{"compound": "PrAg₂Al₃", "space_group": "P6/mmm", "method": "DFT (PBEsol)", "compression modulus [GPa]": 96}
{"compound": "TlInF₆", "space_group": "P1", "method": "r2SCAN meta-GGA", "compression modulus [GPa]": 45}
{"compound": "TiAl₄C₄", "space_group": "P-3m1", "method": "r2SCAN meta-GGA", "compression modulus [GPa]": 188}
{"compound": "Y2RhIrTe2", "space_group": "I-42d", "method": "r2SCAN+rVV10", "compression modulus [GPa]": 114}
{"compound": "RbAuAl₂Te₄", "space_group": "I4₁/acd", "method": "r2SCAN meta-GGA", "compression modulus [GPa]": 23}
{"compound": "monoclinic Co₄Al₁₃", "space_group": "C2/m", "method": "r2SCAN meta-GGA", "compression modulus [GPa]": 132}
{"compound": "TcRu₅B₁₂", "space_group": "P-62m", "method": "DFT (PBEsol)", "compression modulus [GPa]": 320}
{"compound": "Mo₂IrB₂", "space_group": "Pnnm", "method": "r2SCAN meta-GGA", "compression modulus [GPa]": 326}
{"compound": "V₂SiO₄", "space_group": "Fd-3m", "method": "r2SCAN+U", "compression modulus [GPa]": 204}
{"compound": "Cs₄FeSbO₆", "space_group": "Amm2", "method": "r2SCAN+U", "compression modulus [GPa]": 47}
{"compound": "TaNi₂Te₂", "space_group": "Pnma", "method": "r2SCAN meta-GGA", "compression modulus [GPa]": 36}
{"compound": "Na₈CaPd", "space_group": "Cmcm", "method": "r2SCAN meta-GGA", "compression modulus [GPa]": 10}
{"compound": "LiBiSe₂", "space_group": "R-3m", "method": "r2SCAN+rVV10", "compression modulus [GPa]": 43}
{"compound": "CaBeGe", "space_group": "P63/mmc", "method": "r2SCAN meta-GGA", "compression modulus [GPa]": 63}
{"compound": "Pr₄Zn₃Si₅", "space_group": "P-6m2", "method": "r2SCAN meta-GGA", "compression modulus [GPa]": 89}
{"compound": "Fe₄CoAlSi₄", "space_group": "R3m", "method": "r2SCAN meta-GGA", "compression modulus [GPa]": 248}
{"compound": "Ba₃Th₃Cu₆Sb₈", "space_group": "R3", "method": "r2SCAN+rVV10", "compression modulus [GPa]": 70}
{"compound": "Sr₃LaCu₂Al₂O₁₀", "space_group": "P2₁", "method": "r2SCAN meta-GGA", "compression modulus [GPa]": 124}
{"compound": "VCr₂MnAl", "space_group": "R3m", "method": "r2SCAN meta-GGA", "compression modulus [GPa]": 109}
{"compound": "GaSn2Si2", "space_group": "I-4", "method": "r2SCAN+rVV10", "compression modulus [GPa]": 61}
{"compound": "CoNi₂Si₆", "space_group": "Cmcm", "method": "DFT (PBEsol)", "compression modulus [GPa]": 175}
{"compound": "ScTaCN", "space_group": "P4/mmm", "method": "r2SCAN meta-GGA", "compression modulus [GPa]": 277}
{"compound": "mullite-type Bi₂Al₄O₉", "experiment": "bulk modulus = 122 GPa (synchrotron powder XRD in diamond anvil cell)", "method": "r2SCAN meta-GGA", "compression modulus [GPa]": 122}
{"compound": "CoBO3", "space_group": "Pbca", "method": "r2SCAN meta-GGA", "compression modulus [GPa]": 270}